Computed values

tetragonal MgLaScO4 (I4mm, #107) by SevenNet-0 (machine-learned potential) => volume per atom 13 A^3/atom
Cr2VAs2I2 (C2/m), +2% biaxial strain in the (001) plane by PBEsol => net magnetic moment μ 1.3 Bohr magnetons per atom
tetragonal NaSb (P4/mmm, #123) by revPBE => volume per atom 28 A^3/atom; vs observed: NaSb (P21/c): volume 29.80 Å³/atom (diffraction)
K2CuSb (Cmcm) by PBE => conduction-band effective mass 0.42 m₀
monoclinic Ca2SiO4 (P21/c, #14) by r2SCAN => ΔHf -3.3 eV per atom; vs observed: formation enthalpy -3.416 eV/atom (β, 298 K)
cubic Mg2Sn, at 1 GPa by PBE => volume per atom 26 A^3/atom; vs observed: Mg2Sn (Fm-3m) at ambient pressure: volume 25.73 Å³/atom (diffraction)
NbWHf2O8 (Pm) by MACE-MPA-0 (machine-learned potential) => volume per atom 13 A^3/atom
hexagonal ordered W0.5Mo0.5Co3 (P-6m2, #187), +2% uniaxial strain along [11-20], other dimensions held by PBE => mean nearest-neighbor separation 2.509 Å, shortest Co nearest-neighbour distance 2.490 Å, distance from cobalt to the furthest atom in its first coordination sphere 2.685 Å
hexagonal Zn4Ga2O7 (P63/mmc, #194), +0.75% uniaxial strain along [11-20] by MACE-MPA-0 (machine-learned potential) => energy relative to the unstrained structure 0.224 meV atom⁻¹, σ (uniaxial, tension positive) 0.817 GPa
tetragonal BiSH (P4/nmm, #129) by PBE => density 7.801 g cm⁻³, mean nearest-neighbor separation 2.596 Å, lattice parameter a 3.893 Å, lattice parameter c 6.799 Å, average of the 4 shortest interatomic distances from the Bi site 2.444 Å
hexagonal LuGaO3 (P63/mmc, #194), +0.5% biaxial strain in the (0001) plane by PBEsol => softest optical mode frequency at q = 0 (negative if unstable) 70.39 1/cm
rhombohedral TiW (R3, #146) by PET-OMat-S (machine-learned potential) => volume per atom 16 A^3/atom
orthorhombic TiCoSi4 (Amm2, #38) by LDA => density 4.848 g cm⁻³, mean nearest-neighbor separation 2.410 Å, lattice parameter a 3.569 Å, b 3.439 Å, lattice parameter c 12.23 Å, average of the 10 shortest interatomic distances from the Co site 2.483 Å
monoclinic ordered Mg0.5Zn0.5O (Pm, #6) by vdW-DF-cx => conduction-band effective mass 0.26 m₀
SnGeSi2O8 (Pmmm), +1% biaxial strain in the (001) plane by PBE0@PBE => computed band gap 4.5 eV
GeTaCSn (P3m1), at 6 GPa by PBEsol => near-Fermi-level density of states (DOS, window half-width ≈ 0.4 eV) 0.466 states/eV per atom